Computed values

monoclinic Be2HgSe3 (space group Cc)
functional: PET-OMAD-S+D3(BJ) (machine-learned potential)
remark: without LO-TO splitting
maximum zone-center phonon frequency (no LO-TO splitting): 543 cm⁻¹

monoclinic In8Bi2AsP3 (space group Pm)
functional: r2SCAN meta-GGA
mean first-shell distance at the In site: 2.908 Å

cubic VWFe4 (space group F-43m)
functional: r2SCAN meta-GGA
bulk modulus B: 195 GPa

cubic LaFeO3 (space group Pm-3m)
functional: r2SCAN meta-GGA
DOS within ~0.2 eV of EF: 0.308 states/eV per atom
spin polarization near EF: -38.22 %
largest local magnetic moment (spin contribution): 3.612 Bohr magnetons
expt.: LaFeO3 (orthorhombic perovskite, Pnma): ordered moment = 4.4 μB (for Fe, neutron diffraction)

hexagonal CaInPb (space group P6_3/mmc), external pressure of 2 GPa
functional: r2SCAN meta-GGA
unit-cell edge length a: 5.217 Å
lattice parameter c: 6.969 Å
ρ: 7.322 g/cm^3
mean nearest-neighbour (NN) spacing: 3.168 Å
avg. NN distance at the Pb site (3 neighbors): 3.012 Å

monoclinic Pb2SbTe2Se (space group Pm)
functional: MN15-L
DOS within ~0.4 eV of EF: 0.261 states/eV per atom

orthorhombic HfTi2SiO8 (space group Pmmn)
functional: r2SCAN meta-GGA
heat of formation: -3.30 eV atom⁻¹

trigonal SrNa2S2 (space group P-3m1)
functional: r2SCAN meta-GGA
heat of formation: -1.74 eV atom⁻¹

monoclinic Rb2AsSiH (space group P2_1/m)
functional: TPSS
electron effective mass m*: 0.24 m_e

orthorhombic BaSrAl4S8 (space group C222), +2% biaxial strain parallel to (100)
functional: HSE06 hybrid DFT
longest Sr bond length in the first coordination shell: 3.265 Å
(100) out-of-plane strain: -0.608 %

orthorhombic Rb2Ag2ZrSe4 (space group C222), external pressure of 4 GPa
functional: r2SCAN meta-GGA
hole conductivity effective mass (directional harmonic mean): 0.853 m_e
median of the optical transition energies: 5.337 eV

Li4FeN2 (space group Immm)
functional: HSE06 hybrid DFT
remark: doubtful: this method may have relaxed the cell to another structure than the given one
DOS within ~0.2 eV of EF: 0.132 states/eV per atom
spin polarization near EF: 50.80 %
largest local magnetic moment (spin contribution): 2.269 Bohr magnetons

rhombohedral HfSiC2 (space group R3m), uniaxial strain ε = +1.5% along [0001]
functional: r2SCAN meta-GGA
calculated E_gap: 0.92 eV

rhombohedral As2S2Se (space group R-3m), +0.75% biaxial strain parallel to (0001)
functional: r2SCAN+D3(BJ)
hole conductivity effective mass (directional harmonic mean): 0.453 m_e
energy difference ΔE with respect to the unstrained lattice: 1.039 meV/atom
mean in-plane normal stress in the tension-positive convention: 1.078 GPa

Li2InBiBr6 (space group R-3)
functional: DFT (PBEsol)
remark: doubtful
electron effective mass m*: 0.55 m_e

orthorhombic LiAgIn2Sn2Se8 (space group Imm2)
functional: PET-OMAD-S (machine-learned potential)
remark: without LO-TO splitting
maximum zone-center phonon frequency (no LO-TO splitting): 346 cm⁻¹

rhombohedral RbRhS2 (space group R3m)
functional: BEEF-vdW
θD from the mean sound velocity: 309.2 K

NbMo2Se2Te4 (space group P3m1)
functional: vdW-DF-cx
DOS within ~0.2 eV of EF: 0.520 states/eV per atom

tetragonal CeBiTe (space group P4/nmm), -4.5% biaxial strain parallel to (100)
functional: MACE-MPA-0 (machine-learned potential)
energy difference ΔE with respect to the unstrained lattice: 30.38 meV/atom
mean in-plane normal stress in the tension-positive convention: -3.509 GPa

tetragonal CsKSe (space group P4/nmm)
functional: HSE06 hybrid DFT
E_onset (α = 10 μm⁻¹): 3.910 eV
spectral reflectance at 589 nm: 10.69 %
index of refraction at 589 nm: 1.971
extinction coefficient at 589 nm: 0.000
index of refraction at 193 nm: 1.362
extinction coefficient at 193 nm: 1.162

orthorhombic Ba2HfOS3 (space group Immm)
functional: DFT (PBEsol)
transverse elastic wave velocity in the polycrystal: 2.584 km/s
θD from the mean sound velocity: 299.9 K

cubic TiMo (space group Fd-3m)
functional: r2SCAN+SOC
DOS within ~0.2 eV of EF: 1.509 states/eV per atom

tetragonal AgZnNbO4 (space group I-4), under biaxial strain of +1.5% in the (001) plane, other dimensions fixed
functional: DFT-LDA
calculated min. direct gap: 2.562 eV

FeCo2Rh (space group I-4m2)
functional: DFT-LDA
DOS within ~0.2 eV of EF: 1.738 states/eV per atom
average Fermi velocity: 2.471 10⁵ m/s
spin polarization near EF: 16.54 %
largest local magnetic moment (spin contribution): 1.692 Bohr magnetons

monoclinic C12H24MnN6O2S4 (space group P2_1/c)
functional: r2SCAN+rVV10
cell volume per atom: 10.3 Å3/atom
expt.: volume = 10.80 Å³/atom (200 K, diffraction)

hexagonal IrGa2Al6 (space group P-62m)
functional: HSE03+SOC
calculated E_gap: 0.00 eV

rhombohedral NbTiCo10 (space group R-3)
functional: r2SCAN meta-GGA
remark: doubtful: it includes the strain energy of another functional's geometry
heat of formation: 0.03 eV atom⁻¹

tetragonal YCuNiGe2 (space group I-4m2)
functional: MACE-MPA-0 (machine-learned potential)
minimum optical phonon frequency ω_min at the Γ point (imaginary modes negative): 51.94 cm⁻¹

rhombohedral CsIrF6 (space group R-3m)
functional: DFT-LDA
remark: doubtful: it includes the strain energy of another functional's geometry
heat of formation: -2.08 eV atom⁻¹

Rh8Au (space group I4/mmm)
functional: DFT-LDA
DOS within ~0.2 eV of EF: 1.610 states/eV per atom

triclinic Y3LuS4Te2 (space group P-1), P-1-type order, 43% pairs of dissimilar atoms
functional: PET-OMAD-S+D3(BJ) (machine-learned potential)
cell volume per atom: 27.5 Å3/atom

tetragonal PtPd3Ni4 (space group I4/mmm)
functional: DFT (PBEsol)
magnetic moment: 0.53 μ_B/atom